Calculated properties

Q: What does r²SCAN give for a Ga substitutional on Sb in SbYZr (I4/mmm) (1 in every 10 substituted)?
A: The N(E) within ~0.4 eV of EF is 0.939 states/eV per atom.

Task: estimate the vdW-DF result for Ca5GaZn4(1 0 1) surface (P4/mmm) (d_slab = 10.6 Å).
Answer: N(E) within ~0.2 eV of EF 0.553 states/eV per atom

Q: What does PBEsol+DMFT give for Co2Ni4Pt3 (C2/m)?
A: The maximum dynamically screened moment of a d shell in the paramagnetic state is 1.327 Bohr magnetons, the largest instantaneous d-shell magnetic moment is 1.804 Bohr magnetons and the quasi-particle mass in units of the bare band mass is 2.482.

Q: What does HISS give for Co5NiB2 (C2) (remark: doubtful: it includes the strain energy of another functional's geometry)?
A: The alloy formation enthalpy from the I-42m parent compounds Ni3B and Co3B is -38.88 meV per atom.

Q: What does PBEsol give for Br substituting for Se (site 2 of 3) in a sheet of Hf2PtSe3Te3 (1 in 9) (remark: doubtful)?
A: The substitution energy is -0.67 eV.

Q: What does r²SCAN give for Sc4Se3Si(1 0 0) surface (I4/mmm) (d_slab = 5.4 Å)?
A: The work function Φ is 3.45 eV.

Q: What does EAM (force field) give for the (001) surface of Pt3Cu4 (C2/m) (12.2 Å film)?
A: The surface energy is 2.89 J/m2.

Task: estimate the MVS result for a K substitutional on La (next to 12 Ge) in Ge3IrLa2 (P6/mmm) (1 in every 8 substituted).
Answer: N(E) within ~0.4 eV of EF 0.416 states/eV per atom

Task: estimate the LDA result for an As substitutional on S (site 2 of 3) in Ag4Rb2S3 (C2/m) (1 in every 12 substituted) (remark: doubtful: it includes the strain energy of another functional's geometry).
Answer: substitution energy 1.93 eV

Q: What does PBEsol give for a neutral Y-on-In antisite in Y6RhIn2 (P-62m) (27-atom cell)?
A: The N(E) within ~0.4 eV of EF is 1.276 states/eV per atom.

Q: What does SCAN+rVV10 give for GePbSe3 (P2/m)?
A: The N(E) within ~0.4 eV of EF is 0.457 states/eV per atom.

Q: What does PBEsol give for a neutral Cd-on-S antisite in CdS4Yb2 (I41/amd) (calculated in a cell of 28 atoms) (remark: doubtful: a label or description may not fit the structure that was computed)?
A: The N(E) within ~0.4 eV of EF is 4.061 states/eV per atom.

Q: What does HISS give for KO3Ta(0 1 0) surface (C2/c) (d_slab = 10.6 Å)?
A: The calculated minimum direct band gap is 5.542 eV.
Measurements on bulk KO3Ta (Pm-3m) find a smallest direct gap of 4.35 eV (single crystal, spectroscopic ellipsometry).

Task: estimate the LDA result for a neutral C interstitial defect in ScY2Zn (P4mm) (calculated in a cell of 32 atoms).
Answer: N(E) within ~0.4 eV of EF 1.242 states/eV per atom

Q: What does PBEsol give for a neutral Zr self-interstitial in ordered Hf0.5Zr0.5C (P-3m1) (calculated in a cell of 36 atoms)?
A: The N(E) within ~0.4 eV of EF is 0.215 states/eV per atom.

Task: estimate the MS-B86bl result for a neutral C interstitial defect in Cd2Sb2Yb (P-3m1) (calculated in a cell of 30 atoms) (remark: 4f levels left out).
Answer: calculated HOMO-LUMO energy gap ΔEHL 0.000 eV

Q: What does r²SCAN give for Bi2Mg2NaRb (P4mm)?
A: The K0 is 17 GPa.

Task: estimate the BEEF-vdW result for Nb3RuTa2(0 1 0) surface (Cmmm) (d_slab = 13.6 Å).
Answer: work function Φ 4.57 eV

Task: estimate the r²SCAN result for a Pd substitutional on Rh in LaRhSn2 (R-3m) (1 in every 8 substituted).
Answer: substitution energy -0.21 eV

Q: What does HSE06 give for AgNiSc2(1 1 0) surface (P4/mmm) (d_slab = 6.7 Å)?
A: The calculated VBM–CBM gap is 0.00 eV.

Q: What does r2SCAN+D3(BJ) give for Sb substituting for Bi (7-fold site) in Bi2OSF2 (Pmc21) (1 in 8)?
A: The unit-cell parameter a is 3.787 Å, the cell parameter along the b axis is 7.754 Å, the length of lattice vector c is 7.056 Å and the average of the 7 shortest interatomic distances from the doping site is 2.598 Å.

Task: estimate the HSE06 result for Co substituting for Pt in Ti2Pt (I4/mmm) (1 in 9).
Answer: N(E) within ~0.4 eV of EF 0.461 states/eV per atom

Task: estimate the HSE06 result for the (110) surface of Fe8Si (I4/mmm) (10.3 Å film) (remark: doubtful).
Answer: work function Φ 4.62 eV

Q: What does rVV10 give for an Al substitutional on Ni in NiTi3 (Imm2) (with 20% aluminum)?
A: The N(E) within ~0.4 eV of EF is 1.206 states/eV per atom.